First-principles data

DFT (PBEsol) run on 2H-silver aluminium oxide finished: average lattice thermal conductivity at room temperature = 42.10 W/(m K), κ_L perpendicular to c at room temperature = 46.20 W/(m K), κ_ph ∥ c at room temperature = 33.90 W/(m K), κ_l,avg (300 K, no isotope scattering) = 42.63 W/(m K)
PET-OMat-S+D3(BJ) (machine-learned potential) run on 3R-tungsten(IV) sulfide, at 0.5 GPa finished: average lattice thermal conductivity at room temperature = 126.6 W/(m K), κ_L perpendicular to c at room temperature = 188.3 W/(m K), κ_ph ∥ c at room temperature = 3.092 W/(m K), κ_l,avg (300 K, no isotope scattering) = 173.9 W/(m K); vs lab value: WS2 (P63/mmc) at ambient pressure: thermal conductivity = 53 W/(m K) (bilayer), thermal conductivity = 124 W/(m K) (in the basal plane, 295 K), thermal conductivity = 2.9 W/(m K) (along c, 295 K, frequency-domain thermoreflectance)
r2SCAN meta-GGA run on ordered LiMg0.5Cd0.5P (P-4m2) finished: average lattice thermal conductivity at room temperature = 3.925 W/(m K), κ_L perpendicular to c at room temperature = 4.220 W/(m K), κ_ph ∥ c at room temperature = 3.334 W/(m K), κ_l,avg (300 K, no isotope scattering) = 4.004 W/(m K)
PET-MAD-S 1.6 (machine-learned potential) run on AlB2PAs2 (Imm2), at 10 GPa finished: average lattice thermal conductivity at room temperature = 124.7 W/(m K), κ_l,avg (300 K, no isotope scattering) = 125.7 W/(m K)
PET-OMat-S (machine-learned potential) run on ordered Ga0.25Al0.75N (P3m1), at 10 GPa finished: average lattice thermal conductivity at room temperature = 169.3 W/(m K), κ_L perpendicular to c at room temperature = 209.8 W/(m K), κ_ph ∥ c at room temperature = 88.56 W/(m K), κ_l,avg (300 K, no isotope scattering) = 177.6 W/(m K)
PET-OMat-S (machine-learned potential) run on ordered Sr0.5Ca0.5O (R-3m), -3% biaxial strain in the (11-20) plane finished: average lattice thermal conductivity at room temperature = 8.402 W/(m K), κ_L perpendicular to c at room temperature = 8.528 W/(m K), κ_ph ∥ c at room temperature = 8.149 W/(m K), κ_l,avg (300 K, no isotope scattering) = 8.459 W/(m K)
PET-OMAD-S (machine-learned potential) run on AlB2N3 (Imm2), at 2 GPa finished: average lattice thermal conductivity at room temperature = 137.8 W/(m K), κ_l,avg (300 K, no isotope scattering) = 145.5 W/(m K)
PET-OMat-S+D3(BJ) (machine-learned potential) run on hafnon (hafnium(IV) silicate), -1.5% biaxial strain in the (001) plane finished: average lattice thermal conductivity at room temperature = 19.52 W/(m K), κ_L perpendicular to c at room temperature = 19.21 W/(m K), κ_ph ∥ c at room temperature = 20.12 W/(m K), κ_l,avg (300 K, no isotope scattering) = 19.67 W/(m K); vs lab value: unstrained HfSiO4 (I41/amd): thermal conductivity = 13.3 W/(m K) (polycrystal, 97.6% dense, 303 K, laser flash and hot disk), thermal conductivity = 11 W/(m K) (polycrystal, 295 K)
DFT (PBEsol) run on Ruddlesden-Popper Ba2SnO4 (I4/mmm) finished: average lattice thermal conductivity at room temperature = 4.435 W/(m K), κ_L perpendicular to c at room temperature = 4.765 W/(m K), κ_ph ∥ c at room temperature = 3.775 W/(m K), κ_l,avg (300 K, no isotope scattering) = 4.453 W/(m K)
PET-OMAD-S (machine-learned potential) run on InAl2P3 (I-4m2), at 4 GPa finished: average lattice thermal conductivity at room temperature = 24.41 W/(m K), κ_L perpendicular to c at room temperature = 28.45 W/(m K), κ_l,avg (300 K, no isotope scattering) = 24.45 W/(m K)
PET-OMAD-S (machine-learned potential) run on cubic zinc telluride, +1.5% shear strain between [110] and [001] finished: average lattice thermal conductivity at room temperature = 25.59 W/(m K), κ_l,avg (300 K, no isotope scattering) = 26.79 W/(m K); vs lab value: unstrained ZnTe (F-43m): thermal conductivity = 0.18 W/(cm K) (300 K, lattice part)
PET-MAD-S 1.6 (machine-learned potential) run on GaAl2BP4 (P3m1) finished: average lattice thermal conductivity at room temperature = 23.64 W/(m K), κ_L perpendicular to c at room temperature = 26.39 W/(m K), κ_ph ∥ c at room temperature = 18.13 W/(m K), κ_l,avg (300 K, no isotope scattering) = 24.03 W/(m K)
r2SCAN meta-GGA run on PtSeO4 (I-4) (remark: doubtful: two programs disagree under PBEsol) finished: average lattice thermal conductivity at room temperature = 14.87 W/(m K), κ_L perpendicular to c at room temperature = 19.73 W/(m K), κ_ph ∥ c at room temperature = 5.146 W/(m K), κ_l,avg (300 K, no isotope scattering) = 14.97 W/(m K)
PET-MAD-S 1.6 (machine-learned potential) run on ordered Ga0.25Al0.75As0.75P0.25 (Pmm2) finished: average lattice thermal conductivity at room temperature = 35.42 W/(m K), κ_l,avg (300 K, no isotope scattering) = 35.80 W/(m K)
PET-MAD-S 1.6 (machine-learned potential) run on ordered Sc0.5Al0.5N (R3m), +3% uniaxial strain along [0001] finished: average lattice thermal conductivity at room temperature = 75.76 W/(m K), κ_L perpendicular to c at room temperature = 89.10 W/(m K), κ_ph ∥ c at room temperature = 49.09 W/(m K), κ_l,avg (300 K, no isotope scattering) = 75.81 W/(m K)
r2SCAN meta-GGA run on BeZnSeTe (Pmm2), +1.2% uniaxial strain along [001] finished: average lattice thermal conductivity at room temperature = 18.12 W/(m K), κ_l,avg (300 K, no isotope scattering) = 19.58 W/(m K)
PET-MAD-S 1.6 (machine-learned potential) run on anhydrous beryllium sulfate (BeSO4) (I-4), at 4.5 GPa finished: average lattice thermal conductivity at room temperature = 22.77 W/(m K), κ_L perpendicular to c at room temperature = 22.21 W/(m K), κ_ph ∥ c at room temperature = 23.89 W/(m K), κ_l,avg (300 K, no isotope scattering) = 22.85 W/(m K)
PET-OMAD-S (machine-learned potential) run on Ga4As3Sb (P-4m2) finished: average lattice thermal conductivity at room temperature = 18.55 W/(m K), κ_L perpendicular to c at room temperature = 19.93 W/(m K), κ_ph ∥ c at room temperature = 15.80 W/(m K), κ_l,avg (300 K, no isotope scattering) = 18.84 W/(m K)
r2SCAN meta-GGA run on perovskite KZnF3 (Pm-3m) finished: average lattice thermal conductivity at room temperature = 3.317 W/(m K), κ_l,avg (300 K, no isotope scattering) = 3.328 W/(m K); vs lab value: thermal conductivity = 5.5 W/(m K) (295 K)
r2SCAN meta-GGA run on ordered Al0.5Ga0.5Sb (P3m1), 3 + 3 superlattice finished: average lattice thermal conductivity at room temperature = 33.91 W/(m K), κ_L perpendicular to c at room temperature = 38.21 W/(m K), κ_ph ∥ c at room temperature = 25.32 W/(m K), κ_l,avg (300 K, no isotope scattering) = 34.63 W/(m K)
PET-OMat-S+D3(BJ) (machine-learned potential) run on ordered Ge0.5Si2Sn0.5C2 (I-4), +0.75% uniaxial strain along [001] finished: average lattice thermal conductivity at room temperature = 72.92 W/(m K), κ_L perpendicular to c at room temperature = 74.75 W/(m K), κ_ph ∥ c at room temperature = 69.27 W/(m K), κ_l,avg (300 K, no isotope scattering) = 82.69 W/(m K)
PET-MAD-S 1.6+D3(BJ) (machine-learned potential) run on Al3P2Sb (I-4m2), -1% uniaxial strain along [001] finished: average lattice thermal conductivity at room temperature = 32.44 W/(m K), κ_L perpendicular to c at room temperature = 37.61 W/(m K), κ_l,avg (300 K, no isotope scattering) = 32.88 W/(m K)
DFT (PBEsol) run on rock-salt BaSe (Fm-3m) finished: average lattice thermal conductivity at room temperature = 8.265 W/(m K), κ_l,avg (300 K, no isotope scattering) = 8.492 W/(m K)
r2SCAN meta-GGA run on B2AsP (Pmc21) finished: average lattice thermal conductivity at room temperature = 284.6 W/(m K), κ_l,avg (300 K, no isotope scattering) = 299.4 W/(m K)
DFT (PBEsol) run on MgO (Fm-3m) finished: average lattice thermal conductivity at room temperature = 56.27 W/(m K), κ_l,avg (300 K, no isotope scattering) = 64.31 W/(m K); vs lab value: thermal conductivity = 36 W/(m K) (cubic)
PET-OMAD-S (machine-learned potential) run on ZrAuIn (F-43m) finished: average lattice thermal conductivity at room temperature = 10.87 W/(m K), κ_l,avg (300 K, no isotope scattering) = 11.00 W/(m K)
PET-OMat-S+D3(BJ) (machine-learned potential) run on AlGaN2 (P3m1), 2 + 2 superlattice finished: average lattice thermal conductivity at room temperature = 138.4 W/(m K), κ_L perpendicular to c at room temperature = 166.7 W/(m K), κ_ph ∥ c at room temperature = 81.84 W/(m K), κ_l,avg (300 K, no isotope scattering) = 149.0 W/(m K)
PET-OMAD-S (machine-learned potential) run on Sc2InAlN4 (R-3m), +1.5% biaxial strain in the (0001) plane finished: average lattice thermal conductivity at room temperature = 6.691 W/(m K), κ_L perpendicular to c at room temperature = 7.713 W/(m K), κ_ph ∥ c at room temperature = 4.646 W/(m K), κ_l,avg (300 K, no isotope scattering) = 6.694 W/(m K)
r2SCAN meta-GGA run on ordered Mg0.6Zn0.4O (Immm) finished: average lattice thermal conductivity at room temperature = 13.49 W/(m K), κ_l,avg (300 K, no isotope scattering) = 13.76 W/(m K)
r2SCAN meta-GGA run on anatase-type zirconium(IV) oxide (remark: doubtful: two programs disagree under PBEsol) finished: average lattice thermal conductivity at room temperature = 15.16 W/(m K), κ_L perpendicular to c at room temperature = 18.15 W/(m K), κ_l,avg (300 K, no isotope scattering) = 15.32 W/(m K); vs lab value: ZrO2 (phase not stated): thermal conductivity = 2 W/(m K) (ceramic, stabilised), thermal conductivity = 1.97 W/(m K)
PET-OMat-S (machine-learned potential) run on bismuth oxyselenide (Bi2O2Se) (I4/mmm), -1% uniaxial strain along [100] finished: average lattice thermal conductivity at room temperature = 1.752 W/(m K), κ_L perpendicular to c at room temperature = 2.164 W/(m K), κ_ph ∥ c at room temperature = 0.928 W/(m K), κ_l,avg (300 K, no isotope scattering) = 1.758 W/(m K); vs lab value: unstrained Bi2O2Se (I4/mmm): thermal conductivity = 1 W/(m K) (polycrystal, 295 K, measured total); unstrained Bi2O2Se (I4/mmm): thermal conductivity = 1.74 W/(m K) (single crystal, in the basal plane, 300 K, frequency-domain thermoreflectance), thermal conductivity = 0.92 W/(m K) (single crystal, along c, 300 K, frequency-domain thermoreflectance)
PET-OMAD-S (machine-learned potential) run on lithium metaplumbate (Li2PbO3) (C2/c) finished: average lattice thermal conductivity at room temperature = 4.800 W/(m K), κ_l,avg (300 K, no isotope scattering) = 4.816 W/(m K)